thortveitite-type Sc$_2$Si$_2$O$_7$, 12 GPa
functional: r2SCAN
calculated band gap E$_g$: 5.23 eV

GaS (space group R$\bar{3}$m, rhombohedral), [11$\bar{2}$0]–[0001] shear strain: +1.5%
functional: BEEF-vdW
total energy per atom referenced to zero strain: 0.062 meV/atom
shear component of the stress tensor: 0.033 GPa

CuPdV$_2$ (space group P4/mmm, tetragonal), at the lattice parameters of V$_2$NiCu
functional: PBEsol
room-temperature resistivity: 17.5 μΩ-cm

orthorhombic B2NiPt (space group Pmn21, no. 31)
functional: LDA
density of electronic states g(E) within roughly 0.2 eV on either side of the Fermi level: 0.367 states/eV per atom

TeAsBr (space group P6$_3$mc, hexagonal)
functional: RPA@r2SCAN
formation energy from the elements: -0.28 eV/atom

NbV$_5$C$_2$N$_4$ (space group Amm2, orthorhombic), at the lattice parameters of Ta$_5$NbC$_2$N$_4$
functional: PBEsol
room-temperature resistivity: 62.0 μΩ-cm

AgCuZr (space group I4mm, tetragonal)
functional: r2SCAN+SOC
V/N: 17.1 A^3/atom

CuGeP$_2$ (space group I$\bar{4}$2d, tetragonal), -1% biaxial strain parallel to (001)
functional: HSE06
calculated band gap E$_g$: 0.00 eV

double perovskite Ba2CdWO6 (space group Fm-3m)
functional: r2SCAN
static relative permittivity: 31.8

ZnHgBeTe$_3$ (space group Imm2, orthorhombic)
functional: GAM
harmonic average of the effective mass of holes over crystal directions: 0.142 m_0

ScLaO$_3$ (space group R3c, rhombohedral)
functional: PBEsol
remark: without LO-TO splitting
highest Γ-point phonon frequency: 680 cm-1

GaInZnSe$_2$STe (space group P1, triclinic)
functional: optB88-vdW
formation energy from the elements: -0.64 eV/atom

TiO$_2$ (anatase)
functional: HSE06+D3(BJ)
calculated direct band gap: 4.067 eV
observed: smallest direct gap = 3.5 eV (anatase)

3C-SiC (space group F-43m)
functional: AFQMC
V/N: 10.4 A^3/atom
observed: volume = 10.35 Å³/atom (diffraction)

FePdOTe (space group P4/nmm, tetragonal), uniaxial strain ∥ [110]: -1.5%
functional: optB88-vdW+U
density of electronic states g(E) within roughly 0.2 eV on either side of the Fermi level: 0.424 states/eV per atom
near-E$_F$ spin polarization: 0.08 %
max. atomic spin moment m$_s$: 3.841 μ_B

AgCsBr$_2$ (space group P4/mmm, tetragonal)
functional: HSE06
calculated band gap E$_g$: 2.37 eV

15R-ZnS, uniaxial strain ∥ [11$\bar{2}$0]: +3.6%, transverse dimensions constant
functional: r2SCAN
calculated direct band gap: 2.560 eV
observed: unstrained ZnS (zinc blende, F-43m): band gap = 3.68 eV (direct, bulk)

SnCaO$_3$ (space group Cmcm, orthorhombic), uniaxial strain ∥ [100]: +2%
functional: r2SCAN+D3(BJ)-ATM
calculated band gap E$_g$: 3.18 eV
observed: unstrained SnCaO3 (Pnma): optical gap = 4.44 eV (at an unstated temperature)

GaAlBaSe$_4$ (space group Ama2, orthorhombic)
functional: r2SCAN
static relative permittivity: 8.6

CuAu2In4 (space group R-3m)
functional: PET-OMat-S (machine-learned potential)
formation energy from the elements: -0.17 eV/atom

stannite Cu2ZnSiTe4 (space group I-42m), at 6 GPa
functional: PBEsol
calculated direct band gap: 0.494 eV
observed: Cu2ZnSiTe4 (stannite, I-42m) at ambient pressure: band gap = 1.47 eV (300 K, direct)

Zn$_2$HgS$_2$Te (space group P3m1, trigonal)
functional: HISS
electron effective mass m*: 0.12 m_0

Mn2Hg2SeTe3 (space group P3m1)
functional: r2SCAN
remark: not the ground state
density of electronic states g(E) within roughly 0.2 eV on either side of the Fermi level: 0.040 states/eV per atom
near-E$_F$ spin polarization: 59.76 %
max. atomic spin moment m$_s$: 4.598 μ_B

MoTi$_3$ (space group Immm, orthorhombic)
functional: PBEsol
remark: without LO-TO splitting
highest Γ-point phonon frequency: 242 cm-1

AgGaY$_2$ (space group Fm$\bar{3}$m, cubic)
functional: r2SCAN
mass per unit volume: 6.293 g cm⁻³
mean nearest-neighbour distance: 3.123 Å
cell length a: 7.212 Å
average Ga-site bond length (8 nearest neighbors): 3.123 Å

ordered CdSnAs$_{0.5}$Sb$_{1.5}$ (space group C2, monoclinic), uniaxial strain ∥ [100]: -1.5%
functional: PBEsol
total energy per atom referenced to zero strain: 1.059 meV/atom
stress along the uniaxial loading direction (positive for tension): -0.686 GPa

VScO$_4$ (space group P2/c, monoclinic), uniaxial strain ∥ [010]: -0.8%
functional: r2SCAN
V/N: 10.2 A^3/atom
observed: unstrained VScO4 (I41/amd): volume = 11.79 Å³/atom (296 K, diffraction)

Si3C (space group P-3m1)
functional: GFN1-xTB (tight binding)
V/N: 16.3 A^3/atom

YGaN2 (space group I-42d)
functional: MACE-MPA-0 (machine-learned potential)
lowest optical phonon frequency at Γ (imaginary shown as negative): 147.1 cm-1

GaCoMn$_2$ (space group F$\bar{4}$3m, cubic), biaxially strained by +2.4% in the (111) plane, cell otherwise fixed
functional: SevenNet-l3i5 (machine-learned potential)
lowest optical phonon frequency at Γ (imaginary shown as negative): 19.41 cm-1

Zn$_2$Pt$_4$ScYSr$_2$ (space group C222, orthorhombic)
functional: r2SCAN
V/N: 22.0 A^3/atom

AuIr$_2$Sc$_4$ (space group R$\bar{3}$m, rhombohedral)
functional: r2SCAN+SOC
density of electronic states g(E) within roughly 0.2 eV on either side of the Fermi level: 0.432 states/eV per atom